{"formula": "tetragonal TiRh2Al", "sg": "#123", "xc": "DFT (LDA)", "average volume per atom [Å³/atom]": 13.6}
{"formula": "monoclinic Na3Li3Cl4I2", "sg": "#10", "case": "+1.5% biaxial strain in the (100) plane", "xc": "DFT-PBEsol", "average volume per atom [Å³/atom]": 22.8}
{"formula": "Ca2Cu", "sg": "Pnma", "case": "+1.2% uniaxial strain along [100]", "xc": "PBE+D3(BJ)", "average volume per atom [Å³/atom]": 29.9}
{"formula": "orthorhombic Ti3N2O3", "sg": "#36", "xc": "MACE-MPA-0 (machine-learned potential)", "average volume per atom [Å³/atom]": 11.9}
{"formula": "tetragonal AgCu", "sg": "#123", "xc": "DFT-PBEsol", "average volume per atom [Å³/atom]": 14.0}
{"formula": "trigonal CdZnTe2", "sg": "#156", "xc": "DFT-r2SCAN", "average volume per atom [Å³/atom]": 31.8}
{"formula": "orthorhombic Ca3ZnF8", "sg": "#65", "xc": "PET-MAD-S 1.6 (machine-learned potential)", "average volume per atom [Å³/atom]": 12.6}
{"formula": "orthorhombic nickel monosilicide", "sg": "#62", "experimental value": "volume 12.15 Å³/atom (diffraction)", "xc": "MACE-MPA-0 (machine-learned potential)", "average volume per atom [Å³/atom]": 12.1}